{"compound": "BaCr2As2", "space_group": "I4/mmm", "method": "r2SCAN", "highest lattice vibrational frequency [cm^-1]": 258, "average phonon frequency [cm^-1]": 150, "Debye temperature from the mean phonon frequency [K]": 288, "widest phononic band gap [cm^-1]": 7, "ZPVE [meV per atom]": 27.9, "constant-volume specific heat capacity at 298 K [J g⁻¹ K⁻¹]": 0.303, "experiment": "Debye temperature = 268 K (ThCr2Si2 type tetragonal, calorimetric, specific heat)"}
{"compound": "bismuth ruthenate pyrochlore", "method": "r2SCAN", "remark": "has imaginary modes; may be too low, without LO-TO splitting", "highest lattice vibrational frequency [cm^-1]": 664}
{"compound": "CoInTeO6", "space_group": "P312, trigonal", "method": "r2SCAN+U", "highest lattice vibrational frequency [cm^-1]": 758, "ωLO,max at Γ [cm^-1]": 742, "average phonon frequency [cm^-1]": 421, "Debye temperature from the mean phonon frequency [K]": 807, "widest phononic band gap [cm^-1]": 102, "ZPVE [meV per atom]": 78.2}
{"compound": "alpha-YSF", "space_group": "P4/nmm", "method": "r2SCAN", "highest lattice vibrational frequency [cm^-1]": 440, "ωLO,max at Γ [cm^-1]": 436, "average phonon frequency [cm^-1]": 231, "Debye temperature from the mean phonon frequency [K]": 442, "widest phononic band gap [cm^-1]": 0, "ZPVE [meV per atom]": 42.9}